V11Mn8Al5 in C2/m / r2SCAN / mean atomic volume: 13.7 Å3/atom
B2BaO6Ti in P63/m, no. 176 / r2SCAN+rVV10 / mean atomic volume: 11.9 Å3/atom [measured: B2BaO6Ti (R-3): volume = 11.92 Å³/atom (diffraction)]
nickel telluride NiTe2 in Pa-3, no. 205 / r2SCAN+rVV10 / mean atomic volume: 21.4 Å3/atom [measured: NiTe2 (P-3m1): volume = 22.94 Å³/atom (diffraction)]
Ag3Al in Pmma, no spin / r2SCAN / mean atomic volume: 16.7 Å3/atom
magnesium scandium tungsten telluride MgSc2WTe6 in P-1, no. 2 / r2SCAN / mean atomic volume: 28.6 Å3/atom
zinc telluride ZnTe in Pnnm, no. 58 / r2SCAN+rVV10 / mean atomic volume: 28.4 Å3/atom [measured: ZnTe (F-43m): volume = 28.22 Å³/atom (diffraction)]
magnesium titanium oxide MgTi2O5 in C2/m, no. 12, spin polarization neglected / r2SCAN+U / mean atomic volume: 10.8 Å3/atom [measured: MgTi2O5 (Cmcm): volume = 11.37 Å³/atom (diffraction)]
ZnZrGeO5 in Pbam / r2SCAN+U / mean atomic volume: 10.4 Å3/atom